Ga4PAs2Sb (P-4m2)
functional: DFT (r2SCAN)
unit-cell parameter a: 4.055 Å
c lattice constant: 11.44 Å
crystallographic density Dx: 5.134 g/cm^3
average nearest-neighbor distance ⟨dNN⟩: 2.460 Å

BiAlO2S (P4mm)
functional: hybrid DFT (HSE06)
unit-cell parameter a: 3.703 Å
c lattice constant: 5.551 Å
crystallographic density Dx: 6.547 g/cm^3
average nearest-neighbor distance ⟨dNN⟩: 2.079 Å

2H-ScCuO₂, +1% uniaxial strain along [0001]
functional: DFT (r2SCAN)
unit-cell parameter a: 3.205 Å
c lattice constant: 11.46 Å
crystallographic density Dx: 4.575 g/cm^3
average nearest-neighbor distance ⟨dNN⟩: 1.905 Å
minimum distance from O to its nearest neighbors: 1.833 Å
largest O–ligand distance in the first coordination shell: 1.833 Å
experimental value: unstrained ScCuO2 (P63/mmc): a = 3.217, c = 11.405 Å (200 K, diffraction)

Sn2ZrF8 (C2/m), +1.2% biaxial strain in the (001) plane
functional: rVV10
unit-cell parameter a: 10.50 Å
lattice parameter b: 7.793 Å
c lattice constant: 4.906 Å
crystallographic density Dx: 4.201 g/cm^3
average nearest-neighbor distance ⟨dNN⟩: 2.106 Å
minimum distance from Sn to its nearest neighbors: 2.223 Å

Sc₂O (P3̄m1)
functional: DFT (r2SCAN)
unit-cell parameter a: 3.224 Å
c lattice constant: 5.190 Å
crystallographic density Dx: 3.763 g/cm^3
average nearest-neighbor distance ⟨dNN⟩: 2.237 Å

GaAl₂BN₄ (I4̄2m), -1% biaxial strain in the (001) plane
functional: DFT (r2SCAN)
unit-cell parameter a: 4.203 Å
c lattice constant: 8.383 Å
crystallographic density Dx: 4.274 g/cm^3
average nearest-neighbor distance ⟨dNN⟩: 1.720 Å
minimum distance from N to its nearest neighbors: 1.613 Å
largest N–ligand distance in the first coordination shell: 1.613 Å

AlB₂As₃ (Cm)
functional: hybrid DFT (HSE06)
unit-cell parameter a: 6.178 Å
lattice parameter b: 3.567 Å
c lattice constant: 8.988 Å
crystallographic density Dx: 4.584 g/cm^3
average nearest-neighbor distance ⟨dNN⟩: 2.127 Å
average distance between As and its 3 nearest neighbours: 2.177 Å

RhPt₅ (C2/m), +1.2% uniaxial strain along [100]
functional: DFT (r2SCAN)
unit-cell parameter a: 12.22 Å
lattice parameter b: 2.757 Å
c lattice constant: 5.520 Å
crystallographic density Dx: 19.80 g/cm^3
average nearest-neighbor distance ⟨dNN⟩: 2.740 Å
minimum distance from Pt to its nearest neighbors: 2.732 Å